Simulation summary

ordered In₀.₇₅Ga₀.₂₅P (space group P-4m2, #115) (+1.6% biaxial strain in the (001) plane) was studied in HSE06@PBE, where its theoretical band-gap energy equals 1.13 eV. Experiment gives In0.75Ga0.25P (P63mc) a band gap of 1.6 eV (nanostructure, 10 K, photoluminescence assigned to band-to-band emission).
ordered W₀.₅Mo₀.₅N (space group P6₃/mmc, #194) (+1.5% uniaxial strain along [0001]) was studied in WC, where its D(E) averaged from about 0.2 eV below to about 0.2 eV above EF equals 0.376 states/eV per atom.
Within LDA, K3TaNb2O9 (space group Cmmm) (-1% uniaxial strain along [010]) is found to have a theoretical smallest direct gap of 1.864 eV.
W₂Ta₃ (space group Fmmm, #69) was studied in r²SCAN, where its theoretical band-gap energy equals 0.00 eV.
B3 HfN was studied in LDA, where its D(E) averaged from about 0.2 eV below to about 0.2 eV above EF equals 0.313 states/eV per atom, its ⟨vF⟩ equals 7.485 10⁵ m/s and its energy relative to the rock-salt phase equals 407.1 meV per atom.
Within GGA-PBEsol, Zn₃SeTe₂ (space group P3m1, #156) is found to have an electron effective mass of 0.09 m_0.
Within GGA-PBEsol, GeCS4 (space group I-4) (on the lattice of GeSiS4) is found to have a lowest Γ-point phonon frequency excluding acoustic modes (imaginary reported as negative) of 96.91 cm⁻¹, an average high-frequency dielectric constant of 6.493 and a n_avg (long-wavelength limit, mean over directions) of 2.548.
Within rev-vdW-DF2, YGaN2 (space group R-3m) is found to have a lowest Γ-point phonon frequency excluding acoustic modes (imaginary reported as negative) of 68.29 cm⁻¹.
Within r²SCAN, Mg₂ZnO₃ (space group P-3m1, #164) (+1.6% uniaxial strain along [1-100]) is found to have an electron effective mass of 0.33 m_0.
Within rev-vdW-DF2, TiS2 (space group P-3m1) is found to have a lowest Γ-point phonon frequency excluding acoustic modes (imaginary reported as negative) of 152.1 cm⁻¹.
wurtzite AlP (space group P6₃mc, #186) was studied in BLYP (remark: without LO-TO splitting), where its maximum zone-center phonon frequency (no LO-TO splitting) equals 412 cm⁻¹.
Within SevenNet-0 (machine-learned potential), ordered ZnSe₀.₈Te₀.₂ (space group I-4m2, #119) (+2% biaxial strain in the (100) plane) is found to have a strain energy per atom of 5.538 meV per atom and an average in-plane stress (tensile positive) of 1.768 GPa.
Pt₃Ni₃Sn₂ (space group P-4m2, #115) was studied in PET-OMat-S (machine-learned potential), where its single-crystal elastic constant C44 equals 63.98 GPa.
MnCoNi₂ (space group Pmmm, #47) (-2.4% biaxial strain in the (001) plane) was studied in GGA-PBEsol (remark: not the ground state), where its a-axis lattice constant equals 2.410 Å, its cell parameter along the b axis equals 3.453 Å, its lattice constant c equals 5.010 Å, its density ρ equals 9.207 g/cm3, its mean nearest-neighbour distance equals 2.410 Å and its distance from Ni to its farthest first-shell neighbor equals 2.553 Å.
AgBiO₂ (space group P4mm, #99) (on the lattice of AuBiO2) was studied in GGA-PBE, where its mean nearest-neighbour distance equals 2.285 Å and its ⟨dNN⟩ (Ag site, 4-fold coordination) equals 2.343 Å.
wurtzite GaN (space group P6₃mc, #186) (-3% biaxial strain in the (11-20) plane) was studied in GGA-PBEsol, where its volume per atom equals 11.1 Å^3/atom. Experiment gives unstrained GaN (P63mc) a volume of 11.52 Å³/atom (diffraction).
Within GGA-PBEsol, MnBO3 (space group R-3c) is found to have a volume per atom of 8.9 Å^3/atom.
Pt₃Au (space group Pm-3m, #221) (on the lattice of Fe3Au) was studied in AM05, where its isotropic Poisson ratio (VRH) equals 0.386, its longitudinal sound velocity vl (polycrystalline) equals 5.929 km s⁻¹, its transverse acoustic velocity vT in polycrystalline form equals 2.554 km s⁻¹ and its θD from elastic constants equals 367.6 K.
Within SevenNet-l3i5 (machine-learned potential), SrSiCO (space group P3m1) is found to have a lowest Γ-point phonon frequency excluding acoustic modes (imaginary reported as negative) of -236.5 cm⁻¹.
Within PET-OMat-S (machine-learned potential), Co6Ge2Si (space group P-6) is found to have a bulk modulus K of 181 GPa.
W₃NbS₄Te₄ (space group Pm, #6) (+2.4% biaxial strain in the (010) plane) was studied in r²SCAN+rVV10, where its D(E) averaged from about 0.4 eV below to about 0.4 eV above EF equals 0.321 states/eV per atom.
Within GGA-PBEsol, ordered Mg₀.₂₅Zn₀.₇₅O (space group P3m1, #156) (-1% uniaxial strain along [0001]) is found to have a mean ε_trans of 0.321 %.
Hf₄C₃Si (space group P6₃/mmc, #194) was studied in r²SCAN, where its theoretical band-gap energy equals 0.00 eV.
In₃As₂Sb (space group P1, #1) was studied in PBEsol+D3 (remark: doubtful: it includes the strain energy of another functional's geometry), where its E_f equals -0.14 eV/atom.
Within optB86b-vdW, SnSi₂CGe₂ (space group Imm2, #44) is found to have a D(E) averaged from about 0.2 eV below to about 0.2 eV above EF of 0.234 states/eV per atom.
Within GGA-PBE, Eu₂OTe (space group R-3m, #166) (+0.8% uniaxial strain along [11-20]) is found to have a lattice constant c of 20.78 Å, a density ρ of 7.701 g/cm3, a mean nearest-neighbour distance of 2.765 Å, a minimum first-shell distance around O of 2.636 Å, a distance from O to its farthest first-shell neighbor of 2.682 Å and a mean ε_trans of -0.301 %.
Within optB86b-vdW, GeTiCSn (space group R3m, #160) (remark: doubtful: it includes the strain energy of another functional's geometry) is found to have an E_f of 0.23 eV/atom.
Within LDA, 2H-SnS2 (space group P-3m1) is found to have a volume per atom of 21.6 Å^3/atom.
Ba₂ZrHfO₆ (space group P4/mmm, #123) (started as P4mm) was studied in MACE-MPA-0 (machine-learned potential), where its total energy with respect to the P4/mmm structure equals -0.26 meV per atom.
Pb2ZnReO6 (space group Fm-3m) (on the lattice of Ba2ZnReO6) was studied in GGA-PBE, where its mean nearest-neighbour distance equals 2.155 Å and its ⟨dNN⟩ (Pb site, 12-fold coordination) equals 2.896 Å.
Within GFN1-xTB (tight binding), SnSi₁₁ (space group C2, #5) is found to have a theoretical band-gap energy of 0.27 eV.
Co₃Ni₂Cu₃Al₈ (space group Pmm2, #25) (at 5 GPa) was studied in r²SCAN, where its net spin moment equals 0.10 Bohr magnetons per atom.